First-principles data

KLaTi2O6 in Fm-3m, #225 | PBEsol | calculated smallest direct gap: 1.748 eV
K2AgVS4 in Fddd, #70, same cell size and shape as K2AgVSe4 | PBEsol | calculated smallest direct gap: 1.386 eV
HfTi3O8 in C2/m, #12, [100]–[010] shear strain: +2.25% | B3LYP | calculated smallest direct gap: 3.705 eV
GeSi4C5 in Cm, #8, [010] axis strained uniaxially by -1.5% | HSE06@PBE | calculated smallest direct gap: 2.849 eV
KSbN2O8 in R-3, -3% biaxial strain in the (0001) plane | PBEsol+D3(BJ) | calculated smallest direct gap: 2.481 eV
table salt (NaCl) | GLLB-SC | calculated smallest direct gap: 9.539 eV; vs expt.: band gap = 9.0 eV (approximate value)
Ge2SSe in Pmn2_1, #31, [100] axis strained uniaxially by -0.5% | GW (G₀W₀@PBE) | calculated smallest direct gap: 1.416 eV; vs expt.: unstrained Ge2SSe (alloy, Pnma): smallest direct gap = 1.38 eV (polarised absorption and photoreflectance)
Bi2InGaO6 in P-6m2, #187, same cell size and shape as Y2InGaO6 | PBEsol | calculated smallest direct gap: 1.995 eV
rock-salt strontium sulphide | GW (G₀W₀@PBE) | calculated smallest direct gap: 4.495 eV; vs expt.: smallest direct gap = 4.83 eV (NaCl structure, 2 K, at X)
Ga2InAl2N5 in R3m, #160, (0001) biaxial strain, ε = +1% | LDA | calculated smallest direct gap: 2.239 eV
SrAl2HfO6 in R32, on the lattice of BaAl2HfO6 | LDA | calculated smallest direct gap: 3.646 eV
MgZnO2 in Pmn2_1, #31 | HSE06 | calculated smallest direct gap: 3.460 eV; vs expt.: MgZnO2 (alloy, P63mc): band gap = 4.5 eV (film)
BiSb3SeTe5 in R3m, #160, [1-100] axis strained uniaxially by -1.5% | r²SCAN+D4 | calculated smallest direct gap: 0.189 eV
gallium(III) nitride (GaN), [11-20] axis strained uniaxially by +0.5% | HSE06@PBE | calculated smallest direct gap: 2.887 eV; vs expt.: unstrained GaN (P63mc): band gap = 3.39 eV (bulk)
cubic rubidium calcium trifluoride | GW (G₀W₀@PBE) | calculated smallest direct gap: 10.18 eV; vs expt.: band gap = 10.9 eV
Pb4Nb2O9 in P-3m1, #164 | PBE0@PBE | calculated smallest direct gap: 4.512 eV
hafnium orthosilicate (HfSiO4) in Cmmm, #65 | GW (G₀W₀@PBE) | calculated smallest direct gap: 3.869 eV
Ag2SnCl6 in Fm-3m, on the lattice of K2SnCl6 | HSE06@PBE | calculated smallest direct gap: 3.161 eV
rock-salt sodium fluoride, at a pressure of 9 GPa | LDA | calculated smallest direct gap: 7.112 eV; vs expt.: NaF (NaCl structure, Fm-3m) at ambient pressure: band gap = 11.6 eV
niobium iron antimonide (NbFeSb) in F-43m, #216 | PBE | calculated smallest direct gap: 1.164 eV
SnSiO4 in P2_1, #4, at a pressure of 1.5 GPa | HSE06@PBE | calculated smallest direct gap: 4.209 eV
trigonal Se in P3221 | HSE06 | calculated smallest direct gap: 1.809 eV; vs expt.: smallest direct gap = 1.95 eV (at an unstated temperature)
cotunnite HfO2 in Pnma, +2% biaxial strain in the (010) plane | PBE | calculated smallest direct gap: 3.106 eV; vs expt.: unstrained HfO2 (monoclinic, P21/c): smallest direct gap = 5.61 eV (powder, 300 K, diffuse reflectance)
antifluorite disodium sulfide in Fm-3m, #225, +1% (001) biaxial strain, out-of-plane dimension fixed | PBE0@PBE | calculated smallest direct gap: 4.002 eV